DFT results

According to HSE06, monoclinic Ag2Mo2O7 (space group #14) has a calculated energy band gap of 3.18 eV. In experiments on Ag2Mo2O7 (P-1), the band gap is 2.63 eV (diffuse reflectance).
According to r2SCAN, LiNiPt2O6 (space group C2/m) (remark: the magnetic order is undecided) has a magnetization M of 0.00 μB per atom.
According to r2SCAN, La2Rh6B (space group Fm-3m) has a cell volume per atom of 16.2 Å³ per atom.
According to an independent-particle absorption spectrum (r2SCAN, shifted to HSE06's gap), orthorhombic ThTaN3 (space group #62) (gap: HSE06, wavelength: 589, thickness: 500) has a calculated absorption onset offset E_onset − Eg of 0.21 eV, a RI at 589 nm of 4.00 and an optical birefringence at 589 nm of 0.198.
According to r2SCAN, the (101) surface of Ag8Se (space group I4/mmm) has a surface energy per unit area of 0.67 J/m².
According to r2SCAN+rVV10, tetragonal ordered Hg0.25Cd0.75Te (space group #115) has a calculated min. direct gap of 0.71 eV. As measured, Hg0.25Cd0.75Te (alloy, F-43m) has an optical gap of 1.15 eV (film, electrodeposited as x = 0.72, annealed at 300 C with Hg loss, optical absorption).
According to r2SCAN+rVV10, rhombohedral Na3Au3Bi2 (space group #166) has a shear modulus G of 16 GPa and a Young's modulus of elasticity of 42 GPa.
According to r2SCAN+rVV10, rhombohedral Pt2Se3 (space group #166) has an incompressibility of 59 GPa.
According to r2SCAN, the (110) surface of Mg2HfIn3 (space group P4/mmm) has a vacuum work function of 3.97 eV.
At the r2SCAN level, trigonal BeRe2O8 (space group #164) shows a density of 5.46 g/cm^3, an E_compound − E_competing phases of 27 meV per atom and an E_coh of 5.64 eV per atom.
According to r2SCAN, monoclinic SrSiN2 (space group #14) has a shear modulus G of 39 GPa and a Young's modulus of elasticity of 104 GPa.
According to r2SCAN+rVV10, monoclinic NaInW2O8 (space group #13) has an elongation of the equilibrium morphology of 1.33, a flatness of the equilibrium crystal habit of 1.13, an area fraction of the dominant facet family in the Wulff shape of 20 %, an average surface energy of the equilibrium crystal shape of 0.81 J/m², a formation energy of a 5 nm nanoparticle of -2.221 eV per atom and a sphericity of the equilibrium crystal shape of 0.92.
According to HISS, chalcopyrite CuGaSe2 has a HISS-predicted energy gap of 1.86 eV and a calculated difference between the lowest direct and fundamental band gaps (E_dir − Eg) in HISS of 0.00 eV. In experiments on CuGaSe2 (I-42d), the band gap is 1.63 eV (chalcopyrite, 298 K).
According to r2SCAN, rhombohedral V5Al2C3(0001) surface (space group #166) has a surface energy per unit area of 2.42 J/m².
At the r2SCAN level, monoclinic Y3U2O10 (space group #12) shows an average surface energy of the equilibrium crystal shape of 0.857 J/m², an area fraction of the dominant facet family in the Wulff shape of 58 %, a flatness of the equilibrium crystal habit of 1.08, an elongation of the equilibrium morphology of 1.14, a sphericity of the equilibrium crystal shape of 0.84 and a formation energy of a 5 nm nanoparticle of -3.662 eV per atom.
At the r2SCAN level, tetragonal ScTiSb (space group #129) shows a cell volume per atom of 21.0 Å³ per atom.
At the r2SCAN+rVV10 level, monoclinic Na6LiBa2(10-1) surface (space group #12) shows a surface energy per unit area of 0.34 J/m².
According to r2SCAN, monoclinic CaPdSi (space group #14) has a shear modulus G of 35 GPa and a Young's modulus of elasticity of 90 GPa.
According to r2SCAN, orthorhombic ZrTa3C4 (space group #65) has a density of 12.29 g/cm^3, an E_compound − E_competing phases of 0 meV per atom, an E_coh of 8.29 eV per atom and a D(EF) of 0.30 per eV per atom.
At the r2SCAN level, hexagonal MgIrB (space group #180) shows a density of 9.99 g/cm^3, an E_compound − E_competing phases of -1 meV per atom, an E_coh of 5.50 eV per atom and a D(EF) of 0.24 per eV per atom.
At the PBEsol level, Nb3Cr3C (space group Fd-3m) (compare: mixture) shows a PBEsol equilibrium volume of 13.30 Å³ per atom and a formation energy calculated with the PBEsol functional of -0.220 eV per atom.
At the HSE06 level, triclinic Cu8Ga7RhO16 (space group #1) shows a calculated energy band gap of 0.82 eV.
According to RPBE, hexagonal SmMgIn(11-21) surface (space group #189) has a RPBE adsorption energy of H of -0.72 eV.
At the r2SCAN level, hexagonal Al3BC3(21-30) surface (space group #194) shows a surface energy per unit area of 1.94 J/m².
At the r2SCAN level, monoclinic Na2Pb(C2O4)2 (space group #15) shows a cell volume per atom of 12.4 Å³ per atom.
At the r2SCAN level, B11 TiAg (space group #129) shows an incompressibility of 115 GPa.
At the BEEF-vdW, on RPBE's structures level, the (010) surface of Ta3V7Si6 (space group Cm) (slab: large) shows a CO adsorption energy (BEEF-vdW) of -2.27 eV.
According to r2SCAN, breyite (CaSiO3) has a cell volume per atom of 12.5 Å³ per atom. Experimentally, CaSiO3 (P-1) has a volume of 12.56 Å³/atom (diffraction).
According to QSGW with the vertex, tetragonal Ag2HgSiSe4 (space group #121) has a quasiparticle band gap from QSGW including vertex corrections of 1.20 eV and a minimum vertical gap Eg,dir at the vertex-corrected QSGW level of 1.28 eV.
At the r2SCAN+rVV10 level, Ta2PtSe7 (space group C2/m) shows a magnetization M of 0.00 μB per atom.
According to r2SCAN, CaFe2O4-type BaGd2O4(001) surface (remark: with the H2O split) has a cation-site H2O adsorption energy of -1.68 eV and an adsorption energy difference (H2O minus NH3) at a metal or metalloid cation site of -0.81 eV.
At the r2SCAN level, tetragonal NdPdPt2B (space group #99) shows an incompressibility of 175 GPa.